Calculated properties

AM05 predicts that ordered HgSe0.25Te0.75 (R3m, rhombohedral) (+1% uniaxial strain along [0001]) has a volume of 33.7 Å^3/atom. PBE gives Rb2WCl6 (Fm-3m) a volume of 29.2 Å^3/atom. Measurements on Rb2WCl6 (Fm-3m) find a volume of 27.42 Å³/atom (293 K, diffraction). PBEsol predicts that Ga4NPAs2 (I-4) has a volume of 18.6 Å^3/atom. PET-OMat-S+D3(BJ) (machine-learned potential) predicts that ordered In0.5Ga0.5P (Pmc2_1, orthorhombic) has a volume of 22.8 Å^3/atom. PET-OMAD-S (machine-learned potential) predicts that MgAgAs-type SnAuLu (-0.8% uniaxial strain along [001]) has a volume of 23.6 Å^3/atom. Experiment gives unstrained SnAuLu (F-43m) a volume of 23.58 Å³/atom (diffraction). rSCAN predicts that B1 YAs has a volume of 24.6 Å^3/atom. Experiment gives it a volume of 24.21 Å³/atom (diffraction). PBEsol gives B2 W0.5Mo0.5 (Pm-3m, cubic) (-4.5% uniaxial strain along [111]) a volume of 15.3 Å^3/atom. LDA gives AlB2-type CaGa2 (P6/mmm) (remark: doubtful: it relaxed to a cell whose proportions differ from the given one's by over 8%) a volume of 20.5 Å^3/atom.